With DD-RSH-CAM, we obtain for A-type Y2O3 (P-3m1) a calculated largest gap near E<sub>F</sub> of 7.182 eV and a calculated energy gap between occupied and unoccupied states of 7.182 eV. Measurements on Y2O3 (Ia-3) find a band gap of 5.6 eV (approximate). With DFT-HSE06, we obtain for Si substituting for Ti in rhombohedral BaTiO3 (R3m) (7.14% Si) a calculated largest gap near E<sub>F</sub> of 4.078 eV and a calculated energy gap between occupied and unoccupied states of 4.078 eV. As measured, undoped BaTiO3 (tetragonal, P4mm) has a band gap of 3.2 eV (approximate). With DFT-HSE06, we obtain for substitutional Cd on the In site in trigonal InGa<sub>2</sub>Al<sub>5</sub>N<sub>8</sub> (P3m1) (1/4 substitution) a calculated largest gap near E<sub>F</sub> of 2.400 eV and a calculated energy gap between occupied and unoccupied states of 0.000 eV. Calculations on Ge substituting for P (next to 1 Ga and 3 In) in InGa2P3 (Pmn21) (1 in 12) with DFT-HSE06 yield a calculated largest gap near E<sub>F</sub> of 1.026 eV and a calculated energy gap between occupied and unoccupied states of 0.000 eV. With DFT-HSE06, we obtain for substitutional Se on the S site in orthorhombic LiCNS (Pnma) (1/16 substitution) a calculated largest gap near E<sub>F</sub> of 4.691 eV and a calculated energy gap between occupied and unoccupied states of 4.691 eV. With DFT-r2SCAN, we obtain for rhombohedral Cd<sub>7</sub>STe<sub>6</sub> (R3m) a calculated largest gap near E<sub>F</sub> of 0.796 eV and a calculated energy gap between occupied and unoccupied states of 0.796 eV. With DFT-HSE06, we obtain for substitutional Be on the Mg site in cubic MgO<sub>2</sub> (Pa-3) (1/16 substitution) a calculated largest gap near E<sub>F</sub> of 6.523 eV and a calculated energy gap between occupied and unoccupied states of 6.523 eV. In experiments on MgO2 (Pa-3), the optical gap is 4.41 eV (nanostructure, UV-Vis absorption). Calculations on substitutional Mo on the In site in monoclinic In<sub>2</sub>Ge<sub>2</sub>O<sub>7</sub> (1/6 substitution) with DFT-HSE06 yield a calculated largest gap near E<sub>F</sub> of 2.537 eV, a calculated energy gap between occupied and unoccupied states of 1.249 eV, a total magnetization of the cell of 3 μB and a largest local spin magnetic moment μ<sub>spin</sub> of 1.988 μB. In experiments on undoped In2Ge2O7 (C2/m), the band gap is 4.43 eV. Calculations on substitutional Se on the S site (3-fold site) in monoclinic AgAuS<sub>2</sub> (P2<sub>1</sub>/c) (dopant: Se, 6.25%) with SG4 yield a calculated largest gap near E<sub>F</sub> of 0.424 eV and a calculated energy gap between occupied and unoccupied states of 0.424 eV. With DFT-HSE06, we obtain for substitutional N on the O site (site 3 of 4) in dolerophanite (Cu<sub>2</sub>SO<sub>5</sub>) (1/20 substitution) a calculated largest gap near E<sub>F</sub> of 2.449 eV, a calculated energy gap between occupied and unoccupied states of 2.449 eV, a total magnetization of the cell of 9 μB and a largest local spin magnetic moment μ<sub>spin</sub> of 0.787 μB. With DFT-HSE06, we obtain for substitutional Au on the Cd site (site 2 of 2) in monoclinic Cd<sub>2</sub>InAl<sub>3</sub>O<sub>8</sub> (Cm) (1/4 substitution) a calculated largest gap near E<sub>F</sub> of 1.730 eV, a calculated energy gap between occupied and unoccupied states of 1.730 eV, a total magnetization of the cell of 1 μB and a largest local spin magnetic moment μ<sub>spin</sub> of 0.324 μB. Calculations on a neutral vacant O site (2-fold site) in glaserite-type K<sub>3</sub>NaMo<sub>2</sub>O<sub>8</sub> (P-3m1) (42-atom simulation cell) with r2SCANh yield a calculated largest gap near E<sub>F</sub> of 2.995 eV and a calculated energy gap between occupied and unoccupied states of 2.995 eV. Calculations on monoclinic Li<sub>2</sub>PbSnS<sub>2</sub>Se<sub>2</sub> (C2) with DFT-HSE06 yield a calculated largest gap near E<sub>F</sub> of 2.574 eV and a calculated energy gap between occupied and unoccupied states of 2.574 eV. With r2SCAN+rVV10, we obtain for a Ge-on-C substitution (Ge_{C}) in MnCO3 (P2/c) (sublattice concentration 1/6) (remark: not the ground state) a calculated largest gap near E<sub>F</sub> of 2.325 eV and a calculated energy gap between occupied and unoccupied states of 2.325 eV. With DD-PBE0+SOC, we obtain for substitutional S on the O site (site 1 of 2) in trirutile ZnTa<sub>2</sub>O<sub>6</sub> (dopant: S, 2.08%) a calculated largest gap near E<sub>F</sub> of 3.864 eV and a calculated energy gap between occupied and unoccupied states of 3.864 eV. In experiments on undoped ZnTa2O6 (Pbcn), the band gap is 4.36 eV. Calculations on orthorhombic BiInS<sub>3</sub> (Pnma) with GW (G0W0 from PBE) yield a calculated largest gap near E<sub>F</sub> of 2.060 eV and a calculated energy gap between occupied and unoccupied states of 2.060 eV. In the lab, BiInS3 (Pnma) shows a band gap of 1.3 eV (film, 500 nm, optical absorption). Calculations on a neutral vacant Ba site (site 1 of 3) in trigonal Ba<sub>3</sub>MgTaNbO<sub>9</sub> (P3m1) (30-atom simulation cell) with DFT-PBEsol yield a calculated largest gap near E<sub>F</sub> of 2.918 eV and a calculated energy gap between occupied and unoccupied states of 0.000 eV. With DFT-HSE06, we obtain for orthorhombic ordered CdS<sub>0.75</sub>Se<sub>0.25</sub> (Pmn2<sub>1</sub>) a calculated largest gap near E<sub>F</sub> of 2.028 eV and a calculated energy gap between occupied and unoccupied states of 2.028 eV. Calculations on Fe substituting for Ru in NaRuF6 (R-3) (1 in 4) with DD-r2SCANH (remark: doubtful) yield a calculated largest gap near E<sub>F</sub> of 5.827 eV. With DFT-HSE06, we obtain for a neutral O self-interstitial in monoclinic H<sub>4</sub>CoO<sub>2</sub>Br<sub>2</sub> (C2/m) (27-atom simulation cell) (remark: doubtful) a calculated largest gap near E<sub>F</sub> of 3.891 eV. With DFT-r2SCAN, we obtain for substitutional Te on the Ni site in rhombohedral NiO (R-3m) (1/14 substitution) a calculated largest gap near E<sub>F</sub> of 0.621 eV and a calculated energy gap between occupied and unoccupied states of 0.000 eV. Experimentally, undoped NiO (R-3m) has a band gap of 4.0 eV (powder, O K-edge x-ray emission and absorption). With TM, we obtain for tetragonal LiCdPSe<sub>4</sub> (I-4) a calculated largest gap near E<sub>F</sub> of 1.989 eV and a calculated energy gap between occupied and unoccupied states of 1.989 eV. With DD-RSH-CAM, we obtain for a Sr-on-Rb substitution in Cs2CuK2RbSb2 (R-3m) (sublattice concentration 1/4) a calculated largest gap near E<sub>F</sub> of 0.756 eV, a calculated energy gap between occupied and unoccupied states of 0.570 eV, a total magnetization of the cell of 1 μB and a largest local spin magnetic moment μ<sub>spin</sub> of 0.042 μB. Calculations on As substituting for Sb in Ga2Al2P3Sb (Amm2) (1 in 4) with DFT-HSE06 yield a calculated largest gap near E<sub>F</sub> of 1.235 eV and a calculated energy gap between occupied and unoccupied states of 1.235 eV. With DSH, we obtain for tetragonal PtS (P4<sub>2</sub>/m) a calculated largest gap near E<sub>F</sub> of 1.255 eV and a calculated energy gap between occupied and unoccupied states of 1.255 eV. In experiments on PtS (P42/mmc), the band gap is 0.64 eV (thermal gap). With DD-r2SCANH, we obtain for substitutional Fe on the Ge site in ilmenite-type ZnGeO<sub>3</sub> (1/8 substitution) (remark: doubtful: the run may have ended in a false, metastable or unconverged electronic or spin state) a calculated largest gap near E<sub>F</sub> of 3.306 eV and a calculated energy gap between occupied and unoccupied states of 0.000 eV. Calculations on a neutral vacant O site (5-fold site) in murdochite-type Mg<sub>6</sub>MnO<sub>8</sub> (30-atom simulation cell) with DFT-PBEsol (remark: doubtful) yield a calculated largest gap near E<sub>F</sub> of 0.464 eV. Calculations on substitutional Zr on the Bi site (site 1 of 2) in orthorhombic Ca<sub>2</sub>Bi<sub>2</sub>O<sub>7</sub> (Imma) (1/8 substitution) with DFT-PBEsol yield a calculated largest gap near E<sub>F</sub> of 0.635 eV and a calculated energy gap between occupied and unoccupied states of 0.000 eV. With PBE0, we obtain for S substituting for O (site 2 of 8) in Ga3AlSiO8 (Cm) (1 in 16) a calculated largest gap near E<sub>F</sub> of 4.679 eV and a calculated energy gap between occupied and unoccupied states of 4.679 eV. Calculations on monoclinic YSc<sub>3</sub>In<sub>2</sub>N<sub>6</sub> (Pm) with DFT-HSE06 yield a calculated largest gap near E<sub>F</sub> of 2.277 eV and a calculated energy gap between occupied and unoccupied states of 2.277 eV. Calculations on orthorhombic WMo<sub>3</sub>S<sub>4</sub>Se<sub>4</sub> (Pmm2) with TPSSh yield a calculated largest gap near E<sub>F</sub> of 1.288 eV and a calculated energy gap between occupied and unoccupied states of 1.288 eV. Calculations on Zn8SSe7 (P3m1) with DD-RSH-CAM yield a calculated largest gap near E<sub>F</sub> of 3.046 eV and a calculated energy gap between occupied and unoccupied states of 3.046 eV.